formula & symmetry & case & method & remark & result & experiment \\
\hline
Sr2HfTiO6 & I4/m & - & DFT-PBE & doubtful: it includes the strain energy of another functional's geometry & ΔH$_{f}$ -3.33 eV/atom & - \\
ordered Hf$_{0.5}$Zr$_{0.5}$C (10-10) surface & R-3m & film 3.8 angstroms in thickness & DFT-PBE & - & ionization potential 3.58 eV & - \\
ZrSiO & P4/nmm & - & LAK & - & average DOS within approximately ±0.4 eV of the Fermi level 0.173 states/eV per atom & - \\
α-GeSe & - & two-dimensional crystal, 3L & HSE06@PBE & - & calculated minimum direct energy gap 1.370 eV & GeSe (Pnma): smallest direct gap 1.52 eV (nanostructure, 4 layers, diffuse reflectance) \\
beta-Si$_{3}$N$_{4}$ & - & C substituting for N (site 1 of 2), 1 in every 16 substituted & DFT-PBEsol & - & unit-cell parameter a 7.710 Å; c 2.913 Å; ⟨d⟩ from the doped site to its 3 NNs 1.818 Å; change in cell volume per atom 1.421 % & - \\
LiNbO3 & R3m & - & DFT-PBEsol & - & unit-cell parameter a 5.507 Å; c 7.016 Å; crystal density 3.997 g/cc; mean nearest-neighbor separation 1.898 Å; average distance d$_{avg}$ from Li to the 3 nearest atoms 2.018 Å & LiNbO3 (point group 3m, R3c): density 4.7 g/cm³ (single crystal) \\
BN & Fmm2 & two-dimensional crystal, 4L & r2SCAN+rVV10 & - & CBM depth below vacuum 1.71 eV & BN (cubic, F-43m): electron affinity -0.3 eV \\
NiO & R-3m & - & DFT-PBEsol & - & largest local spin magnetic moment μ$_{spin}$ 1.261 Bohr magnetons & ordered moment 2 μB (rhombohedral, for Ni, neutron diffraction) \\